First-principles data

Q: What does GGA-PBEsol give for a (0001)-oriented film of titanium (thickness: approx. 12 Å)?
A: The a is 4.513 Å, the avg. NN distance rNN is 2.632 Å and the thickness between the outermost atoms is 10.92 Å.

Q: What does GGA-PBE give for GaSc₂N₃ (gallium scandium nitride) (No. 164)?
A: The a is 3.161 Å and the c is 7.588 Å.

Q: What does GGA-PBE give for the point defect Hf_Ta (3-fold site) in TaNbN₂ (tantalum niobium nitride) (No. 174) (1 in every 9 substituted)?
A: The a is 5.241 Å, the c is 5.851 Å, the mean dopant-site bond length (CN = 3) is 2.090 Å and the ΔV_atom/V_atom is 0.366 %.

Q: What does r²SCAN give for lithium hexafluoroarsenate (No. 148)?
A: The a is 4.883 Å and the c is 13.04 Å.
In experiments on it, a = 5.016, c = 13.028 Å (powder XRD).

Q: What does GGA-PBEsol give for Hf₂ZrTiO₈ (hafnium zirconium titanium oxide) (No. 6)?
A: The a is 5.699 Å, the lattice parameter b is 3.393 Å and the c is 7.281 Å.

Q: What does GGA-PBE give for Zn₃SSe₂ (No. 156)?
A: The a is 3.983 Å and the c is 9.758 Å.

Q: What does GGA-PBEsol give for In3PAsSb (P3m1)?
A: The a is 4.357 Å and the c is 10.71 Å.

Task: estimate the r²SCAN result for AlBN₂ (No. 8).
Answer: a 11.30 Å, lattice parameter b 2.662 Å, c 4.872 Å, theoretical density 3.156 g cm⁻³, avg. NN distance rNN 1.584 Å and lattice angle β of the conventional cell 109.0 °